Computed values

[PBEsol] NaAgBr2 in P4/mmm: hole conductivity effective mass (directional harmonic mean) = 0.568 m₀, arithmetic mean of the Voigt and Reuss shear moduli = 12.12 GPa, VRH Young's modulus = 32.67 GPa, highest Γ-point phonon frequency of the simulation cell = 176.2 cm^-1, enthalpy of mixing ΔH_mix from the Fm-3m end members AgBr and NaBr = 6.789 meV/atom, ν_VRH = 0.348
[PET-OMat-S (machine-learned potential)] ordered Zr0.5Ti0.5C in P4/nmm, 2/2 SL: volume per atom = 12 A^3/atom
[GW (G₀W₀@PBE)] B1 CaS, +2.4% biaxial strain parallel to (001): calculated minimum direct energy gap = 5.011 eV; vs experiment: unstrained CaS (Fm-3m): smallest direct gap = 5.34 eV
[PET-MAD-S 1.6+D3(BJ) (machine-learned potential)] 2H-AlN, -0.75% biaxial strain parallel to (0001): Tr(κL)/3 at 300 K = 299.9 W m-1 K-1, lattice contribution to the thermal conductivity normal to the c axis at 300 K = 304.5 W m-1 K-1, lattice contribution to the c-axis thermal conductivity at 300 K = 290.6 W m-1 K-1, isotropic average of the lattice thermal conductivity tensor at 300 K in the absence of isotopic disorder = 300.3 W m-1 K-1; vs experiment: unstrained AlN (P63mc): thermal conductivity = 170 W/(m K) (manufacturer's data); unstrained AlN (wurtzite, P63mc): thermal conductivity = 180 W/(m K) (ceramic)
[HSE06@PBE] ordered Cs0.25Rb0.75F in Pm-3m: calculated E_gap = 7.2 eV
[PBEsol+SOC] Nb2MoCN2 in P-6m2: calculated E_gap = 0.0 eV
[MACE-MPA-0 (machine-learned potential)] AlBPSb in P3m1, +2.4% uniaxial strain along [0001]: elastic strain energy = 5.242 meV/atom, uniaxial stress (tension positive) = 3.458 GPa
[r2SCAN] CdSe in Fm-3m: formation energy from the elements = -0.6 eV/atom; vs experiment: CdSe (P63mc): formation enthalpy = -140 kJ/mol (298 K, thermochemical tables)
[PBEsol] VWN2 in Imm2: formation energy from the elements = -0.9 eV/atom
[PBE] rock-salt BaO: arithmetic mean of the Voigt and Reuss shear moduli = 34.55 GPa, VRH Young's modulus = 89.15 GPa, elastic constant C11 = 114.8 GPa, elastic constant C12 = 48.80 GPa, elastic constant C44 = 35.62 GPa; vs experiment: shear modulus = 36.7 GPa (rock salt, 280 K, adiabatic, Hill average of single-crystal constants, ultrasonic pulse), C11 = 125.7 GPa (single crystal, 293 K, ultrasonic), C12 = 50.03 GPa (rock salt, 298 K), C44 = 34 GPa (single crystal, single-crystal ultrasonics)
[EAM (force field)] Ta2Ag in P-3m1 (remark: doubtful: it relaxed to a cell whose proportions differ from the given one's by over 8%): elastic constant C44 = 37.63 GPa, ν_VRH = 0.361, longitudinal wave velocity of the polycrystalline aggregate = 4.005 km/s, polycrystalline shear wave velocity = 1.865 km/s, Debye temperature ΘD from the average sound velocity = 237.6 K
[PBEsol] Na in Im-3m: electrical resistivity at 300 K = 4 μΩ·cm; vs experiment: resistivity = 4.29 μΩ cm
[r2SCAN] ZrWC in P3m1: formation energy from the elements = -0.4 eV/atom
[LDA (VWN)] Al2SbP in P-4m2 (remark: doubtful: it includes the strain energy of another functional's geometry): enthalpy of mixing ΔH_mix from the F-43m end members AlSb and AlP = 67.71 meV/atom
[r2SCAN] NaN3 in R-3m: calculated minimum direct energy gap = 4.867 eV
[HSE06@PBE] InAlPAs in Pmm2, -1.5% biaxial strain in the (001) plane: calculated E_gap = 1.6 eV